## TaNb2AsO10 [Pm]
HSE06 results
theoretical direct band gap: 3.908 eV

## Ba2TiSnO6 [P4/mmm, No. 123], -0.75% isotropic strain within the (001) plane
LDA results
energy relative to the unstrained structure: 1.716 meV atom⁻¹
average of the two in-plane principal stresses (tension taken as positive): -2.839 GPa

## BaCaHf2O6 [Pmm2]
MACE-MPA-0 (machine-learned potential) results
lowest ω_opt(Γ) (< 0 if imaginary): 71.62 cm-1

## Mn2NiAuAs2 [R3m, No. 160]
LAK results
theoretical electronic band gap: 0.00 eV

## TiGaAl [I41md, No. 109], uniaxially strained by +2% along [001]
PET-OMAD-S (machine-learned potential) results
atomic volume: 15.4 A^3/atom

## GaAlB2N4 [Pmm2, No. 25]
PBE+D3(BJ) results
unit-cell parameter a: 2.939 Å
b: 5.254 Å
c: 5.083 Å
crystal density: 3.689 g/cm3
average nearest-neighbour interatomic distance: 1.688 Å

## B2NAs [Pm, No. 6], +1.5% shear, axes [001] and [010]
r2SCAN results
D(E) averaged from about 0.4 eV below to about 0.4 eV above EF: 0.111 states/eV per atom
energy relative to the unstrained structure: 1.100 meV atom⁻¹
τ: 2.302 GPa

## copper monoselenide (CuSe) [Cmcm, No. 63], uniaxially strained by +2.25% along [001]
PBE results
atomic volume: 20.6 A^3/atom
measured: unstrained CuSe (P63/mmc): volume = 19.31 Å³/atom (diffraction)

## AlB2-type YB2 [P6/mmm]
PBE+rVV10L results
D(E) averaged from about 0.2 eV below to about 0.2 eV above EF: 0.323 states/eV per atom
mean Fermi velocity ⟨vF⟩: 6.088 10⁵ m/s

## LiCoOSe [R3m], at 4.5 GPa
PBEsol results
atomic volume: 11.5 A^3/atom

## hexagonal Ta5Si3 [P63/mcm], +1% biaxial strain in the (0001) plane
r2SCAN+rVV10 results
D(E) averaged from about 0.4 eV below to about 0.4 eV above EF: 0.596 states/eV per atom

## GeSi3O8 [C2/m, No. 12], in the unit cell of SnSi3O8
PBE results
average nearest-neighbour interatomic distance: 1.832 Å
Ge-site bond length averaged over the 6 nearest neighbours: 1.942 Å

## copper gallium disulfide (CuGaS2) [P3m1, No. 156]
PBE results
lowest ω_opt(Γ) (< 0 if imaginary): 61.00 cm-1

## ZrTiSe3Te, sheet
PBEsol results
formation enthalpy: -1.08 eV per atom

## cubic BaZrO3 [Pm-3m], +1.6% biaxial strain in the (110) plane
PW91 results
theoretical direct band gap: 3.216 eV
measured: unstrained BaZrO3 (cubic perovskite, Pm-3m): smallest direct gap = 4.89 eV (UV-visible transmittance)

## TiSnS4, sheet, biaxial strain ε∥ = +3%
r2SCAN results
remark: without LO-TO splitting
highest-frequency Γ mode without LO–TO splitting: 346 cm-1